How well do first-principles methods describe LaIr3 (R-3m)?

Lattice constant a: calculated: PBE0 5.364 Å; r²SCAN 5.391 Å; revPBE+D3 5.336 Å; rev-vdW-DF2 5.383 Å; PBE 5.409 Å; r2SCANh 5.372 Å; HSEsol 5.323 Å; LAK 5.457 Å; PBEsol 5.345 Å; optB88-vdW 5.415 Å; vdW-DF2 5.571 Å; LDA 5.312 Å; HSE06 5.361 Å; optB86b-vdW 5.378 Å | experiment: 5.32 Å (rhombohedral PuNi3 type, hexagonal setting, diffraction)
Lattice constant c: calculated: LDA 26.23 Å; HSEsol 26.29 Å; PBE 26.69 Å; optB88-vdW 26.73 Å; r2SCAN0 26.42 Å; vdW-DF3-opt2 26.55 Å; SCAN 26.28 Å; HSE06 26.38 Å; optB86b-vdW 26.55 Å; r²SCAN 26.59 Å; PBE0 26.49 Å; r2SCAN+D3 26.45 Å; PBEsol 26.38 Å; rev-vdW-DF2 26.56 Å | experiment: 26.34 Å (rhombohedral PuNi3 type, hexagonal setting, diffraction)
Band gap: calculated: r²SCAN 0.00 eV; revTPSS 0.00 eV; WC 0.00 eV; PBEsol 0.00 eV; LDA 0.00 eV; optB88-vdW 0.00 eV; optB86b-vdW 0.00 eV; r2SCAN+rVV10 0.00 eV; HSE06 0.00 eV; SCAN 0.00 eV; LAK 0.00 eV; PBE 0.00 eV; rev-vdW-DF2 0.00 eV; PBEsol+SOC 0.00 eV | experiment: 0 eV (a metal, no gap)